DFT results

We ran DFT (PBE) on rocksalt SnTe (Fm-3m, #225) and found that its V/N is 33 Å³/atom. Experiment gives SnTe (Fm-3m) a volume of 31.11 Å³/atom (diffraction).
When YRu2Si2 (I4/mmm, #139) is calculated with PET-MAD-S 1.6 (machine-learned potential), the V/N is 16 Å³/atom.